Calculated properties

Compound, Space group, System, Method, Result, experiment
TaNi5, F-43m, +1.2% uniaxial strain along [111], r²SCAN, DOS within ~0.2 eV of EF 0.698 states/eV per atom; strain energy Es 1.646 meV atom⁻¹; longitudinal stress in uniaxial tension (+) or compression (−) 3.787 GPa, -
BaSe3, "P-421m, no. 113", under uniaxial strain of +3.6% in the [100] direction, r²SCAN, lowest Γ-point phonon frequency excluding acoustic modes (imaginary reported as negative) 54.05 cm-1; mean κ_lat (T = 300 K) 0.892 W/m-K; lattice contribution to the thermal conductivity normal to the c axis at room temperature 0.905 W/m-K; lattice thermal conductivity κL along c at room temperature 0.865 W/m-K; lattice thermal conductivity (κxx + κyy + κzz)/3 at room temperature with one isotope per element 0.895 W/m-K, "unstrained BaSe3 (P-421m): thermal conductivity 1.07 W/(m K) (polycrystal, 295 K, total thermal conductivity of a semiconductor)"